First-principles data

| Crystal | Space group | System | Theory | Remark | Result | lab value |
|---|---|---|---|---|---|---|
| 6H hexagonal perovskite Ta2SrBa3O9 | - | +2.4% biaxial strain in the (0001) plane | HSE06 | - | lattice parameter a 6.222 angstrom; length of lattice vector c 15.11 angstrom; density 6.593 g/cm3; avg. NN distance rNN 2.147 angstrom; distance from tantalum to the closest atom in its first coordination shell 1.903 angstrom; maximum first-shell Ta–neighbour separation r_max 2.134 angstrom | unstrained Ta2SrBa3O9 (P63/m): a = 6.078, c = 15.336 Å (diffraction) |
| VRbN2 | #227 | - | PET-MAD-S 1.6 (machine-learned potential) | without LO-TO splitting | highest phonon wavenumber at q = 0 (without LO–TO splitting) 1042 1/cm | - |
| RhVTi | #13 | +1.5% biaxial strain in the (001) plane | PET-OMAD-S (machine-learned potential) | - | elastic strain energy 4.797 meV atom⁻¹; average in-plane stress (tensile positive) 3.670 GPa | - |
| KMnF3 | I4/mcm | -3% uniaxial strain along [001] | PBEsol | not the ground state | largest atomic spin magnetic moment 4.559 Bohr magnetons; MAE (positive for easy axis) 0.002 meV atom⁻¹; magnetocrystalline anisotropy energy density (positive for an easy axis) 0.026 MJ/m³; atomic orbital magnetic moment (most magnetic element) 0.000 Bohr magnetons; elastic strain energy 4.390 meV atom⁻¹; uniaxial stress (tension positive) -3.185 GPa | unstrained KMnF3 (Pnma): ordered moment 4.8 μB (for Mn, 10 K, neutron powder diffraction) |
| TiCu2S2Te | #44 | - | WC | - | hole eff. mass (directional harmonic avg.) 0.564 m_0 | - |
| AuSr8N4 | #166 | - | PBEsol | - | cell volume per atom 27.7 A^3/atom | - |
| Zn2BaSi2O7 | #63 | - | mTASK | - | hole eff. mass (directional harmonic avg.) 2.479 m_0 | - |
| MoTaN2 | #51 | - | PBEsol | - | density of states N(E) averaged over approximately EF ± 0.2 eV 0.434 states/eV per atom; polycrystalline shear modulus in the Voigt-Reuss-Hill approximation 187.6 GPa; polycrystalline Young's modulus (Hill) 480.8 GPa; Poisson's ratio (Hill) 0.281; vL (polycrystal) 7.033 km s⁻¹; transverse acoustic velocity vT in polycrystalline form 3.878 km s⁻¹ | - |